DFT results

compound	symmetry	system	method	result	lab value
Nb2S3Se	P3m1	+2% biaxial strain in the (0001) plane	GFN1-xTB (tight binding)	electronic DOS in a window of about ±0.2 eV centered on the Fermi energy 1.556 states/eV per atom; strain energy 5.268 meV per atom; average in-plane stress (tensile positive) 2.222 GPa	-
rutile SnO<sub>2</sub>	P4<sub>2</sub>/mnm, No. 136	ε<sub>biax</sub> = +2% in the (001) plane	PBE	mean atomic volume 13 Å³/atom	unstrained SnO2 (P42/mnm): volume = 11.91 Å³/atom (diffraction)